SnSiO₄ in No. 216 (at 1.5 GPa) was studied in GGA-PBEsol, where its cell volume per atom equals 22.2 Å^3/atom.
LiSbO2 in P4mm (-1.6% uniaxial strain along [110]) was studied in LDA, where its cell volume per atom equals 14.0 Å^3/atom.
YAg₂B₂C in No. 139 was studied in PET-OMat-S (machine-learned potential), where its cell volume per atom equals 13.8 Å^3/atom.
chromium in No. 217 was studied in GGA-PBE, where its cell volume per atom equals 11.9 Å^3/atom. Measurements on Cr (Im-3m) find a volume of 11.99 Å³/atom (diffraction).
Within GGA-PBE, ZrSi₃O₈ in No. 143 (+0.8% uniaxial strain along [0001]) is found to have a cell volume per atom of 19.2 Å^3/atom.
trirutile cobalt tantalate (+1.5% uniaxial strain along [100]) was studied in MACE-MPA-0 (machine-learned potential), where its cell volume per atom equals 11.9 Å^3/atom. Measurements on unstrained CoTa2O6 (P42/mnm) find a volume of 11.43 Å³/atom (diffraction).
Within PET-OMat-S (machine-learned potential), KSc3VP4 in P-43m is found to have a cell volume per atom of 27.5 Å^3/atom.
Within GGA-PBE, LaSi₂NbO₈ in No. 119 is found to have a cell volume per atom of 12.1 Å^3/atom.
Within GGA-PBEsol, La₂ScAlO₆ in No. 87 (+2% uniaxial strain along [100]) is found to have a cell volume per atom of 12.0 Å^3/atom.
Co₃Pd in No. 164 (-3% uniaxial strain along [0001]) was studied in PET-OMat-S (machine-learned potential), where its cell volume per atom equals 12.0 Å^3/atom.
Within SevenNet-0 (machine-learned potential), Cd2ZnSSe2 in Cm (+1% biaxial strain in the (100) plane) is found to have a cell volume per atom of 26.7 Å^3/atom.
Within rev-vdW-DF2, 2H-tungsten diselenide in No. 194 is found to have a cell volume per atom of 20.6 Å^3/atom. Measurements on it find a volume of 20.15 Å³/atom (diffraction).